Calculated properties

1. AgInSb2 (space group P-6m2): MACE-MPA-0 (machine-learned potential) (remark: without LO-TO splitting) top zone-centre optical mode 130 cm⁻¹
2. Cu4NF (space group No. 215): SevenNet-l3i5 (machine-learned potential) (remark: without LO-TO splitting) top zone-centre optical mode 609 cm⁻¹
3. fluorite-type lead difluoride: r²SCAN+rVV10 (remark: without LO-TO splitting) top zone-centre optical mode 255 cm⁻¹; vs measured: highest zone-centre phonon 257 cm⁻¹ (300 K, Raman scattering)
4. hexagonal rhenium diboride, +2% uniaxial strain along [1-100], other dimensions held: PET-OMat-S (machine-learned potential) (remark: without LO-TO splitting) top zone-centre optical mode 761 cm⁻¹
5. wurtzite indium(III) nitride: PBEsol (remark: without LO-TO splitting) top zone-centre optical mode 560 cm⁻¹; vs measured: InN (F-43m): highest zone-centre phonon 457 cm⁻¹ (film, Raman scattering)
6. W2SeTe3 (space group No. 156), +3.6% biaxial strain in the (0001) plane: optB88-vdW (remark: without LO-TO splitting) top zone-centre optical mode 247 cm⁻¹
7. TaZr2NbO8 (space group No. 115): MACE-MPA-0 (machine-learned potential) (remark: without LO-TO splitting) top zone-centre optical mode 582 cm⁻¹
8. titanium orthosilicate (space group No. 216): MACE-MPA-0+D3(BJ) (machine-learned potential) (remark: without LO-TO splitting) top zone-centre optical mode 1019 cm⁻¹
9. AuInSTe (space group No. 24): PET-OMat-S (machine-learned potential) (remark: without LO-TO splitting) top zone-centre optical mode 253 cm⁻¹
10. Sn2PbSeTe2 (space group No. 156): PET-OMat-S (machine-learned potential) (remark: without LO-TO splitting) top zone-centre optical mode 137 cm⁻¹
11. GeHf5N8 (space group No. 6): SevenNet-0 (machine-learned potential) (remark: without LO-TO splitting) top zone-centre optical mode 769 cm⁻¹
12. In3P2As (space group I-4m2): PBEsol (remark: without LO-TO splitting) top zone-centre optical mode 315 cm⁻¹
13. Mg2STe (space group No. 156): PBE (remark: without LO-TO splitting) top zone-centre optical mode 335 cm⁻¹
14. GeSi7 (space group No. 35): Tersoff (force field) (remark: without LO-TO splitting) top zone-centre optical mode 568 cm⁻¹
15. LiAgIn2Te4 (space group No. 82): PET-OMat-S (machine-learned potential) (remark: without LO-TO splitting) top zone-centre optical mode 292 cm⁻¹
16. EuGeN2 (space group No. 156): SevenNet-l3i5 (machine-learned potential) (remark: doubtful: it relaxed to a cell whose proportions differ from the given one's by over 8%; without LO-TO splitting) top zone-centre optical mode 713 cm⁻¹
17. Cd2HgS2Se (space group P3m1): PBEsol (remark: without LO-TO splitting) top zone-centre optical mode 281 cm⁻¹
18. Ga2BP3 (space group No. 156): PBEsol (remark: without LO-TO splitting) top zone-centre optical mode 718 cm⁻¹
19. TaNbCN (space group No. 156): PET-MAD-S 1.6 (machine-learned potential) (remark: without LO-TO splitting) top zone-centre optical mode 703 cm⁻¹
20. WMoS4, sheet, +0.5% biaxial strain in its plane: PBE (remark: without LO-TO splitting) top zone-centre optical mode 445 cm⁻¹
21. Cu2Co3Ni3 (space group No. 115): SevenNet-l3i5 (machine-learned potential) (remark: without LO-TO splitting) top zone-centre optical mode 283 cm⁻¹
22. Cu2KSe2 (space group No. 139): PBEsol (remark: without LO-TO splitting) top zone-centre optical mode 199 cm⁻¹
23. AlCu (space group No. 194), on the lattice of SnCu: MACE-MPA-0 (machine-learned potential) (remark: without LO-TO splitting) top zone-centre optical mode 199 cm⁻¹
24. InSe, sheet: PBE+D3(BJ) (remark: without LO-TO splitting) top zone-centre optical mode 226 cm⁻¹
25. Na2MoO3 (space group No. 12): PET-OMat-S (machine-learned potential) (remark: doubtful: it relaxed to a cell whose proportions differ from the given one's by over 8%; without LO-TO splitting) top zone-centre optical mode 528 cm⁻¹
26. manganese(II) selenide (space group No. 194): PBE (remark: without LO-TO splitting) top zone-centre optical mode 191 cm⁻¹
27. 1T-SnSe2 (space group P-3m1), -2.25% uniaxial strain along [0001]: MACE-MPA-0+D3(BJ) (machine-learned potential) (remark: without LO-TO splitting) top zone-centre optical mode 211 cm⁻¹
28. rock salt titanium mononitride (space group No. 225), +1.5% uniaxial strain along [111]: PET-OMAD-S (machine-learned potential) (remark: without LO-TO splitting) top zone-centre optical mode 529 cm⁻¹
29. rock salt carborundum: non-SCC DFTB (tight binding) (remark: without LO-TO splitting) top zone-centre optical mode 836 cm⁻¹; vs measured: SiC (3-layer polytype, F-43m): highest zone-centre phonon 795 cm⁻¹ (Raman)
30. Na5LiS6 (space group No. 38), at 2 GPa: PBE (remark: without LO-TO splitting) top zone-centre optical mode 460 cm⁻¹
31. hcp palladium (space group No. 194): PBEsol (remark: without LO-TO splitting) top zone-centre optical mode 224 cm⁻¹
32. PbCdSe2O6 (space group Pm): MACE-MPA-0 (machine-learned potential) (remark: without LO-TO splitting) top zone-centre optical mode 754 cm⁻¹